Calculated properties

r²SCAN run on Li3Pb [Fm-3m, #225], under 3 GPa finished: cell volume per atom = 16.9 Å^3/atom; vs experimental value: Li3Pb (Fm-3m) at ambient pressure: volume 18.69 Å³/atom (diffraction)
EAM (force field) run on AuCu I, +2% strain along the [100] axis, no transverse cell relaxation finished: lowest optical-branch frequency at the BZ center (negative for an imaginary mode) = 140.0 1/cm